DFT results

crystal; space group; case; functional; remark; result; experimental value
YScInN3; Imm2, orthorhombic; -; DFT-PBEsol; -; me* 0.38 mₑ; -
KMnSe2O8; P-1; -; PBE+U; -; "lattice constant a 4.954 Å; unit-cell parameter b 5.150 Å; unit cell dimension c 8.198 Å"; -
LuYAl2O6; P4/mmm; at 1.5 GPa; SevenNet-0 (machine-learned potential); -; volume per atom 10.0 A^3/atom; -
CsRbH2; P4/mmm, tetragonal; -; DFT-r2SCAN; -; volume per atom 30.1 A^3/atom; -
AgLiTaNbO6; R3, rhombohedral; -; vdW-DF-cx; -; theoretical direct band gap 1.973 eV; -
Ta2NbC3; P-3m1, trigonal; -; DFT-PBE; doubtful; total DOS at the Fermi energy 0.298 states/eV per atom; -
anatase (TiO2); -; under uniaxial strain of +2% in the [110] direction; GW (G0W0@PBEsol); -; theoretical direct band gap 3.984 eV; unstrained TiO2 (anatase, I41/amd): smallest direct gap 3.98 eV (experiment quoted from earlier work)
Mn2Fe3Ni7; Fmmm, orthorhombic; -; DFT-PBEsol; -; "average DOS within approximately ±0.4 eV of the Fermi level 1.136 states/eV per atom; spin polarisation near the Fermi level -4.82 %; max. atomic spin moment ms 2.746 μB"; -
Sr2HfZrO6; Pmna, orthorhombic; -; DFT-PBEsol; -; volume per atom 13.6 A^3/atom; -
Zn3GeO4; Cm; at 8 GPa; PET-OMat-S (machine-learned potential); -; volume per atom 12.3 A^3/atom; -
Zr2Ni; I4/mcm, tetragonal; -; DFT-PBEsol; -; "lattice constant a 6.423 Å; unit cell dimension c 5.144 Å; crystallographic density Dx 7.547 g cm⁻³; mean nearest-neighbor separation 2.675 Å"; a = 6.49, c = 5.252 Å, density 7.234 g/cm³ (single crystal, 293 K)
IrCuAl2; P4/mmm; -1% biaxial strain in the (100) plane; DFT (LDA); -; average DOS within approximately ±0.2 eV of the Fermi level 0.290 states/eV per atom; -
GaVTe4; P-6m2, hexagonal; -; DFT (LDA); -; net spin moment 0.08 μ_B/atom; -
NbW2SnSi5; Cm, monoclinic; -; DFT-r2SCAN; -; volume per atom 14.8 A^3/atom; -
GePbC; P3m1; -; PET-OMAD-S (machine-learned potential); -; "elastic stiffness c11 136.1 GPa; elastic stiffness c12 56.15 GPa; elastic stiffness c13 28.99 GPa; elastic stiffness c33 90.93 GPa; elastic stiffness c44 0.15 GPa"; -
TiSi2N4; I-42d; -; DFT (LDA); -; theoretical VBM–CBM gap 1.83 eV; -